We ran DFT (r2SCAN) on Si in P42/ncm and found that its mean atomic volume is 20.8 Å³/atom. As measured, Si (Fd-3m) has a volume of 20.02 Å³/atom (298 K, diffraction).
When CeMgCoIn4 in P4/mmm is calculated with DFT (r2SCAN), the mean atomic volume is 22.9 Å³/atom.